Calculated properties

With DFT-r2SCAN, we obtain for a neutral Mg vacancy defect (Vac<sub>Mg</sub>) in Mg<sub>2</sub>HfIn [P4/mmm, #123] (periodic cell with 32 atoms) a N(E) within ~0.4 eV of E<sub>F</sub> of 0.448 states/eV per atom.

Calculations on Li<sub>2</sub>TlICl<sub>2</sub> [I-42m, #121] with WC yield a hole effective mass (harmonic mean over directions) of 1.138 m0, a frequency of the highest optical mode at Γ in the computed cell of 403.0 cm-1 and a ΔE<sub>mix</sub> vs. P-4m2 Li<sub>2</sub>TlI<sub>3</sub> and P-4m2 Li<sub>2</sub>TlCl<sub>3</sub> of -0.650 meV per atom.

With SevenNet-0 (machine-learned potential), we obtain for Rh2O3(II)-type aluminum(III) oxide a volume of 8.6 A^3/atom. Experimentally, Al2O3 (R-3c) has a volume of 8.48 Å³/atom (diffraction).

Calculations on Pb substituting for Ga in rock-salt GaN [Fm-3m] (1 in 27) with DFT-r2SCAN yield a unit-cell edge length a of 4.257 angstrom, an avg. dopant–NN distance (6 neighbors) of 2.246 angstrom and a ΔV<sub>atom</sub>/V<sub>atom</sub> of 2.881 %.

Calculations on a Pt substitutional on Au (Pt<sub>Au</sub>) in Mg<sub>4</sub>AuZn<sub>3</sub> [R-3m, #166] (1 in every 4 substituted) with DFT-r2SCAN yield a unit-cell edge length a of 4.598 angstrom, a c lattice constant of 22.47 angstrom, an avg. dopant–NN distance (8 neighbors) of 2.758 angstrom and a ΔV<sub>atom</sub>/V<sub>atom</sub> of -0.997 %.

With DFT-HSE06, we obtain for a (100)-oriented surface of Pt<sub>4</sub>CuAl<sub>3</sub> [Fmmm, #69] (7.9 Å thick film) a theoretical energy band gap of 0.00 eV.

Calculations on Hf<sub>4</sub>C<sub>2</sub>SbTe [P-6m2, #187] with rVV10 yield a N(E) within ~0.4 eV of E<sub>F</sub> of 0.346 states/eV per atom.

Calculations on a neutral K interstitial (K<sub>i</sub>) in KNa<sub>2</sub>BiBr<sub>6</sub> [R3, #146] (periodic cell with 30 atoms) with LC-ωPBE yield a theoretical energy gap between occupied and unoccupied states of 6.399 eV, a net spin magnetization integrated over the cell of 1 Bohr magnetons and a largest single-site spin moment (m<sub>max</sub>) of 0.467 Bohr magnetons.

Calculations on a Fe substitutional on Ni (Fe<sub>Ni</sub>) (site 2 of 2) in RhNi<sub>4</sub>Cu<sub>15</sub> [P4/mmm, #123] (dopant: Fe, 25%) with BLYP yield a N(E) within ~0.4 eV of E<sub>F</sub> of 0.768 states/eV per atom, a spin polarization P close to the Fermi level of -19.67 %, a net spin magnetization integrated over the cell of 2.868 Bohr magnetons and a largest single-site spin moment (m<sub>max</sub>) of 2.800 Bohr magnetons.

Calculations on a neutral Sr interstitial (Sr<sub>i</sub>) in SrPd<sub>4</sub>Si<sub>2</sub> [P4<sub>2</sub>/mnm, #136] (periodic cell with 28 atoms) with DFT-r2SCAN (remark: doubtful: the cell, or its vacuum, may be too small for this result) yield a N(E) within ~0.4 eV of E<sub>F</sub> of 0.372 states/eV per atom.

Calculations on Fr<sub>2</sub>WOCl<sub>5</sub> [I4mm, #107] with DFT-PBEsol yield a formation enthalpy of -1.64 eV/atom.

With DFT (LDA), we obtain for InAlS<sub>2</sub>Se [Cmc2<sub>1</sub>, #36] an average electron effective mass of 0.22 m0.

With DFT-PBEsol, we obtain for a (100)-oriented surface of CrAsTe [Pca2<sub>1</sub>, #29] (12.6 Å thick film) an E<sub>surf</sub> of 0.82 J/m^2.

With r²SCAN+D3(BJ)-ATM, we obtain for the (100) surface of ZnSeF [C2] (13.6 Å film) an electron affinity χ of 4.28 eV.

Calculations on Zr<sub>2</sub>PtGe<sub>2</sub> [P4/mbm, #127] with DFT-HSE06 yield a theoretical energy band gap of 0.00 eV.

With DFT-r2SCAN, we obtain for ScMnFe<sub>2</sub>C [P4/mmm, #123] (remark: doubtful) a volume of 12.7 A^3/atom.